DFT results

Rh2In2Sn (space group P-3m1) by r2SCAN+SOC → density of states within about 0.2 eV of the Fermi level 0.413 states/eV per atom
TaTiW4Mo2 (space group P-4m2) by PBEsol (remark: without LO-TO splitting) → top optical phonon 301 cm⁻¹
RaAsH (space group R3m) by r2SCAN (remark: doubtful) → static permittivity 13.5
Y2SH4 (space group R-3m) by r2SCAN+D3(BJ) → static permittivity 15.7
Ti3NbN (space group Pm-3m) by r2SCAN → calculated band gap 0.00 eV
YZnSn2 (space group P4/nmm), biaxially strained by +1% in the (001) plane, cell otherwise fixed by TM → density of states within about 0.2 eV of the Fermi level 0.415 states/eV per atom
NaKPdH2 (space group I4mm) by MGGAC (remark: doubtful: the gap is so narrow that the bands may be inverted) → hole mass (harmonic mean over directions) 0.526 m_e
IrSF (space group P3m1) by r2SCAN+rVV10 → energy of formation -1.02 eV per atom
YLaAl2Si2 (space group P-3m1) by PBEsol → bulk modulus 85 GPa
MoPt2 (space group Immm), ε_biax = +1.6% in the (100) plane by PET-OMat-S (machine-learned potential) → lowest optical phonon at the zone centre (negative if imaginary) 93.84 cm⁻¹
Al4GaP3Se3 (space group Pmm2) by r2SCAN → hole mass (harmonic mean over directions) 0.834 m_e, highest zone-centre vibration of the computed cell 458.2 cm⁻¹, energy of mixing from Ga5P3Se3 and Al5P3Se3 in the Pmm2 structure -9.847 meV/atom
SrSi2-type BaSi2, ε_biax = -2% in the (111) plane by HSE06 → lattice constant a 6.647 Å, density 4.379 g/cm³, mean distance to the nearest neighbour 2.708 Å, shortest distance from Si to its first shell of neighbours 2.403 Å, longest distance from Si to its first shell of neighbours 2.440 Å, strain normal to the (111) plane 0.849 % [experimental value: unstrained BaSi2 (SrSi2 type, P4332): a = 6.715 Å; unstrained BaSi2 (orthorhombic BaSi2 type, Pnma): density = 3.68 g/cm³]
Zr3PdAl3Si2 (space group P-62m) by PBEsol → bulk modulus 142 GPa
SrB2C2 (space group I4/mcm) by r2SCAN → elastic constant C13 23.43 GPa, elastic constant C33 161.6 GPa, elastic constant C44 61.68 GPa, Poisson's ratio (Hill average) 0.207, longitudinal speed of sound in a polycrystal 8.455 km/s, transverse speed of sound in a polycrystal 5.141 km/s
BeZn3S4 (space group P-4m2) by r2SCAN → energy of formation -1.03 eV per atom
YCuS2 (space group P3m1) by HSE06 → volume 20.6 Å³ per atom [experimental value: YCuS2 (Pnma): volume = 21.06 Å³/atom (diffraction)]
Fe2CoIr6 (space group P-31m) by PBEsol+DMFT → largest lasting moment of a d shell in the paramagnet 1.956 μB, largest instantaneous moment of a d shell 2.475 μB, mass enhancement of the quasiparticles 2.614
β-ZnMoO4, uniaxial [001] strain of +3% by LDA → calculated smallest direct gap 2.066 eV [experimental value: unstrained ZnMoO4 (wolframite, P2/c): band gap = 3.22 eV]
Rb2HgSnTe4 (space group I-42m) by vdW-DF-cx (remark: doubtful: the gap is so narrow that the bands may be crossed or inverted) → calculated band gap 0.10 eV
Ba3In4O9 (space group R-3) by SCAN+rVV10 (remark: doubtful: it includes the strain energy of another functional's geometry) → energy of formation -2.33 eV per atom
MgB2GeO6 (space group R-3) by PET-OMat-S (machine-learned potential) (remark: without LO-TO splitting) → top optical phonon 1207 cm⁻¹
BeTe (space group F-43m), uniaxial [001] strain of +0.75% by PBEsol → volume 22.1 Å³ per atom
Ta2Nb2C3 (space group R3m) by optPBE-vdW → calculated band gap 0.00 eV
ordered P2Se0.5S0.5 (space group P-1) by r2SCAN+rVV10 → energy of formation -0.03 eV per atom